Computed values

Crystal	Space group	System	Functional	Remark	Result	lab value
rhombohedral Zn2SeTe	R3m	-	B3LYP	-	calculated band gap 1.69 eV	ZnSe0.5Te0.5 (alloy, F-43m): band gap = 2.3 eV
zinc-blende CdS	F-43m	-1% biaxial strain in the (001) plane	LDA	-	energy relative to the unstrained cell 1.076 meV/atom; mean in-plane stress, positive in tension -0.494 GPa	-
orthorhombic PdNiGeSi	Pmn21	-0.8% biaxial strain in the (001) plane	PBEsol	-	volume 13.8 Å³/atom	-
tetragonal intermetallic InMn2AlSn2	P4mm	spins ferromagnetic	r²SCAN	-	density of states within about 0.4 eV of the Fermi level 0.460 states/eV per atom; spin polarisation near the Fermi level -31.56 %; largest spin moment on one atom 3.373 μB	-
ZnSnO2	Pm	-	PBE	-	hole mass (harmonic mean over directions) 2.125 m_e	-
wurtzite InSb	P63mc	-	r2SCAN+D3(BJ)	-	shear modulus (Hill average) 22.55 GPa; Young's modulus (Hill average) 58.08 GPa; elastic constant C11 79.16 GPa; elastic constant C12 33.59 GPa; elastic constant C13 23.18 GPa; elastic constant C33 92.03 GPa	InSb (F-43m): shear modulus = 22.1 GPa (isotropic average of measured elastic constants); InSb (zincblende, F-43m): Young's modulus = 61.9 GPa (isotropic polycrystal average)
monoclinic hafnium tin oxide (HfSn3O8)	C2/m	-	PBE	-	mean electron mass 0.27 m_e	-
AlB2-type NbB2	P6/mmm	-	r²SCAN	without LO-TO splitting	top optical phonon 785 cm-1	-
tetragonal H2O	P42nm	-	SevenNet-l3i5+D3(BJ) (machine-learned potential)	-	volume 6.2 Å³/atom	H2O (R-3): volume = 8.45 Å³/atom (diffraction)
monoclinic MgGeO3	C2/m	+1.5% biaxial strain in the (001) plane	PBE	doubtful	hole mass (harmonic mean over directions) 5.875 m_e	-
hexagonal chromium aluminum tin carbide (Cr4AlSnC2)	P-6m2	-	LAK	-	density of states within about 0.2 eV of the Fermi level 0.439 states/eV per atom; spin polarisation near the Fermi level -5.76 %; largest spin moment on one atom 2.276 μB	-
LuLaTe6	Amm2	+2.4% uniaxial strain along [100]	revTPSS	-	density of states within about 0.2 eV of the Fermi level 0.243 states/eV per atom	-